DFT results

formula; space group; theory; result; observed
TcClF3; P6_3/m, no. 176; r2SCAN+rVV10; heat of formation -2.03 eV per atom; -
Cu2CdSiS4; Pmn21; r2SCAN; net magnetization 0.00 μ_B/atom; -
MgMnO2; I41/amd; r2SCAN+U; heat of formation -2.48 eV per atom; -
Rh2Si2Se; P-1; r2SCAN+rVV10; theoretical band gap 0.00 eV; -
Al4ZnFe3; Im-3m, no. 229; PBEsol; "shear modulus G 101 GPa; Young's modulus of elasticity 252 GPa"; -
strontium zirconate (SrZrO3); R-3, no. 148; r2SCAN; "crystallographic density Dx 5.03 g/cc; energy relative to the most stable decomposition products 69 meV per atom; cohesion energy 6.72 eV per atom"; SrZrO3 (Pnma): density 5.45 g/cm³
Ni2GdO4; Fd-3m, no. 227; r2SCAN; mean energy of the filled oxygen p states -3.80 eV; -
CuMnO2; C2/m; r2SCAN+U+rVV10; "largest atomic magnetic moment 3.34 Bohr magnetons; magnetization 0.00 T; magnetic energy difference ΔE = E_other − EFM (lowest-energy other order) -32.4 meV per magnetic atom"; ordered moment 3.03 μB (for Mn, roughly, at 4 K, by neutron diffraction, on a powder)